First-principles data

| crystal | space group | system | method | remark | result | experiment |
|---|---|---|---|---|---|---|
| AgH2N | P-421m | - | rVV10 | without LO-TO splitting | top optical phonon 3273 cm⁻¹ | - |
| CaTl₂Cl₄ | C2/m | - | SevenNet-l3i5 (machine-learned potential) | - | shear modulus (Hill average) 6.42 GPa; Young's modulus (Hill average) 16.48 GPa; Poisson's ratio (Hill average) 0.284; longitudinal speed of sound in a polycrystal 2.203 km/s; transverse speed of sound in a polycrystal 1.210 km/s; elastic Debye temperature 126.6 K | - |
| LaAu₄Zn | F4̄3m | - | N12 | - | density of states within about 0.2 eV of the Fermi level 0.589 states/eV per atom | - |
| Bi2O2Se | I4/mmm | - | GGA-PBEsol | - | volume 18.2 Å³ per atom | volume = 18.49 Å³/atom (diffraction) |
| La₂NiZn | Amm2 | P = 4.5 GPa | r²SCAN | without LO-TO splitting | top optical phonon 191 cm⁻¹ | - |
| NbWTe₄ | Cm | - | r²SCAN+rVV10 | - | density of states within about 0.2 eV of the Fermi level 0.388 states/eV per atom | - |
| KCa4Sb3 | P4/mmm | - | MACE-MPA-0 (machine-learned potential) | - | energy of formation -0.78 eV per atom | - |
| PbCdSeTe | R3m | - | GGA-PBEsol | - | elastic constant C44 26.58 GPa; Poisson's ratio (Hill average) 0.327; longitudinal speed of sound in a polycrystal 3.272 km/s; transverse speed of sound in a polycrystal 1.659 km/s; elastic Debye temperature 183.2 K | - |
| SrIn3 | R-3m | - | PET-OMat-S (machine-learned potential) | doubtful: it relaxed to a cell whose proportions differ from the given one's by over 8% | energy of formation -0.29 eV per atom | - |
| MgRh2Si | Fm-3m | - | PBEsol+DMFT | - | largest lasting moment of a d shell in the paramagnet 0.043 μB; largest instantaneous moment of a d shell 1.090 μB; mass enhancement of the quasiparticles 1.076 | - |
| zinc-blende copper monoxide | - | - | LDA | - | density of states within about 0.2 eV of the Fermi level 1.114 states/eV per atom; mean Fermi velocity 2.947 10⁵ m/s | - |
| ordered LiBr₀.₂I₀.₈ | I4/mmm | - | GGA-PBEsol | - | energy of formation -1.43 eV per atom | - |
| SrCa₅O₆ | C2/m | -1.5% (001) biaxial strain, out-of-plane dimension fixed | GGA-PBEsol | - | calculated smallest direct gap 3.654 eV | - |
| Ga₃Al₃P₅As | P3m1 | - | WC | - | mean electron mass 0.30 electron masses | - |
| Heusler NbRu2Ga | Fm-3m | - | HSE | - | volume 14.4 Å³ per atom | - |
| ordered In₀.₂₅Al₀.₇₅As | Pmm2 | lattice parameters set to InAl₃P₄ values | GGA-PBEsol | doubtful | mean electronic relative permittivity 9.824; long-wavelength refractive index (mean over directions) 3.134 | - |
| InAl₂NP₂ | I4̄m2 | -4.5% strain along the [001] axis, no transverse cell relaxation | r²SCAN | - | energy relative to the unstrained cell 14.15 meV/atom; uniaxial stress, positive in tension -5.607 GPa | - |
| VMo₂NbC₄ | Cmmm | - | PET-MAD-S 1.6 (machine-learned potential) | - | energy of formation -0.26 eV per atom | - |
| ZrCuPdAl | F4̄3m | - | r²SCAN | - | calculated band gap 0.00 eV | - |
| K₃Ag₃P₂ | R3̄m | - | MACE-MPA-0 (machine-learned potential) | without LO-TO splitting | top optical phonon 297 cm⁻¹ | - |
| TiVRhGa | F4̄3m | - | r²SCAN+D3(BJ) | - | net moment 0.75 μB per atom | - |
| Ga₃Al₄P₇ | R3m | - | GGA-PBEsol | - | energy of formation -0.50 eV per atom | - |
| Sc₃CoAl₃Ge₂ | P6̄2m | +1.5% (101̄0) biaxial strain, out-of-plane dimension fixed | SevenNet-l3i5 (machine-learned potential) | - | lowest optical phonon at the zone centre (negative if imaginary) 114.7 cm⁻¹ | - |
| HfTiMoCu | P4mm | - | r²SCAN | - | energy of formation -0.12 eV per atom | - |